CrRu4NbN6 (P-3m1) by HSEsol -> largest single-site spin moment (m_max) 2.942 Bohr magnetons
CdZnS2 (P3m1), -3.6% uniaxial strain along [0001], other dimensions held by GGA-PBEsol -> lowest optical-branch frequency at the BZ center (negative for an imaginary mode) 43.13 cm⁻¹, orientationally averaged electronic relative permittivity εr,∞ 6.136
B1 iron monoxide by GGA-PBEsol -> average volume per atom 9.7 Å³/atom; vs experiment: volume 10.12 Å³/atom (298 K, diffraction)
In2AlP2As (Imm2), -1% uniaxial strain along [010] by GGA-PBEsol -> maximum distance from As to its first-shell neighbors 2.624 Å, average Poisson strain 0.272 %
TiRh2Al (P4/mmm) by RPBE -> formation energy per atom -0.92 eV/atom
KLiSO (P3m1) by GGA-PBE -> average volume per atom 21.1 Å³/atom
lanthanum yttrium sulfide (LaYS3) (P3m1), +0.5% uniaxial strain along [11-20] by HSE06@PBE -> calculated bandgap 3.13 eV; vs experiment: unstrained LaYS3 (P21/m): band gap 2.0 eV (at an unstated temperature)
ordered HfSe0.5Te1.5 (P3m1) by rVV10 -> elastic constant C33 39.30 GPa, elastic constant C44 6.55 GPa, Poisson's ratio (Voigt–Reuss–Hill average) 0.300
Y3ScO6 (R3), -0.5% biaxial strain in the (10-10) plane by GGA-PBEsol -> average volume per atom 13.4 Å³/atom
ordered Ba0.5Ca0.5CdO2 (P4/mmm) by GGA-PBE -> average volume per atom 16.6 Å³/atom
CrFe3O6 (R3), +2% biaxial strain in the (0001) plane by r²SCAN -> calculated bandgap 1.01 eV
ordered Pb2SnS2Te0.5Se0.5 (Amm2), +0.5% biaxial strain in the (001) plane by SevenNet-0 (machine-learned potential) -> ΔE vs. the undeformed cell 0.276 meV atom⁻¹, mean in-plane normal stress in the tension-positive convention 0.306 GPa
Ti3SiSe8 (C2/m), -1.6% biaxial strain in the (100) plane by GFN1-xTB (tight binding) -> D(E) averaged from about 0.4 eV below to about 0.4 eV above EF 1.099 states/eV per atom, ΔE vs. the undeformed cell 3.833 meV atom⁻¹, mean in-plane normal stress in the tension-positive convention -2.545 GPa
rhombohedral bismuth iron oxide (R3c) by GGA-PBEsol -> average volume per atom 12.1 Å³/atom; vs experiment: volume 12.36 Å³/atom (296 K, diffraction)
alpha-gallium sesquioxide, +1.2% biaxial strain in the (0001) plane by r²SCAN -> a-axis length 5.046 Å, lattice parameter c 13.32 Å, crystal density 6.357 g/cm³, nearest-neighbor distance averaged over all atoms 1.938 Å, smallest first-neighbour distance of gallium 1.938 Å, maximum distance from Ga to its first-shell neighbors 2.084 Å; vs experiment: unstrained Ga2O3 (R-3c): a = 4.982, c = 13.433 Å (powder); unstrained Ga2O3 (alpha, R-3c): density 6.44 g/cm³
rhombohedral lanthanum orthochromite by PW91 -> calculated minimum direct energy gap 1.506 eV; vs experiment: LaCrO3 (Pnma): band gap 3.21 eV (powder)
ordered WS0.75Se0.5Te0.75 (Pm), +1.5% biaxial strain in the (001) plane by r2SCAN+rVV10 -> a-axis length 6.065 Å, lattice parameter b 3.357 Å, lattice parameter c 13.82 Å, crystal density 8.098 g/cm³, nearest-neighbor distance averaged over all atoms 2.547 Å, smallest first-neighbour distance of selenium 2.509 Å
CdHgSSe (R3m) by mBJ -> calculated minimum direct energy gap 1.018 eV
ordered In0.5Ga0.5P0.5As0.5 (R3m), +2.4% biaxial strain in the (0001) plane by LDA -> ΔE vs. the undeformed cell 11.03 meV atom⁻¹, mean in-plane normal stress in the tension-positive convention 3.117 GPa
KH2N (I-4), at 2 GPa by optB88-vdW (remark: doubtful: it relaxed to a cell whose proportions differ from the given one's by over 8%) -> calculated bandgap 1.70 eV
Sn2PbSi (R3m) by RPBE (remark: without LO-TO splitting) -> top zone-centre optical mode 292 cm⁻¹
Ag3Cu2NiSn2 (Pm), -2.25% biaxial strain in the (001) plane by PET-OMat-S (machine-learned potential) -> ΔE vs. the undeformed cell 5.614 meV atom⁻¹, mean in-plane normal stress in the tension-positive convention -2.322 GPa
Zr3Mn2Si3 (Amm2) by GGA-PBE -> net spin moment 0.35 μB/atom
AgCuAu2Sn2 (Cmcm), +2.4% biaxial strain in the (001) plane, other dimensions held by PET-OMat-S (machine-learned potential) -> ΔE vs. the undeformed cell 11.80 meV atom⁻¹, mean in-plane normal stress in the tension-positive convention 3.631 GPa